Computed values

hybrid DFT (HSE06) gives TiTa2W3N6 (P3m1) an electronic density of states near the Fermi level (within about 0.4 eV) of 0.283 states/eV per atom. GW (G₀W₀@r2SCAN) gives chalcopyrite MgSiN$_2$ (I-42d) a calculated direct band gap of 5.400 eV. Experimentally, MgSiN2 (Pna21) has a smallest direct gap of 6.35 eV (film, optical transmittance).